First-principles data

MoRu2Co (space group P4/mmm) by LDA -> calculated VBM–CBM gap 0.00 eV
SnPbTi2O6 (space group I4mm) by mBJ (remark: doubtful) -> conduction-band effective mass 1.30 m_0
GaInS2 (space group R3m), on the lattice of ScInS2 by HSE06 (remark: doubtful: a control may not isolate what it is meant to, or may not be quite as described) -> calculated direct gap Eg,dir 1.472 eV
CaCAs2 (space group R-3m) by MS2 -> conduction-band effective mass 0.84 m_0
TiMo3 (space group P4/mmm) by LDA -> mean density of states in a window of roughly ±0.2 eV centred on EF 0.662 states/eV per atom, average Fermi velocity 6.184 10⁵ m/s
Mo2RuNi (space group P4/mmm) by RPA@r²SCAN -> formation enthalpy 0.01 eV/atom
MgCdHg4Te6 (space group P3m1), +1.5% biaxial strain in the (0001) plane by PBEsol -> min. optical phonon freq. at Γ (imag. as negative) 14.92 cm⁻¹
CsRbNa2S2 (space group P4mm) by PBEsol -> B0 24 GPa
Ti6In2O (space group P4/mmm) by PBEsol -> C33 154.5 GPa, C44 75.93 GPa, polycrystalline Poisson's ratio ν (Hill average) 0.368
PbTiO3 (space group P21/m) by PBEsol -> volume 15.2 Å^3/atom; vs expt.: PbTiO3 (P4mm): volume 12.67 Å³/atom (158 K, diffraction)
Sn4SiGe5 (space group R3m) by GFN1-xTB (tight binding) -> min. optical phonon freq. at Γ (imag. as negative) 22.28 cm⁻¹
Cs4TlBr5 (space group I4), +0.5% biaxial strain in the (001) plane by r2SCAN -> calculated VBM–CBM gap 4.34 eV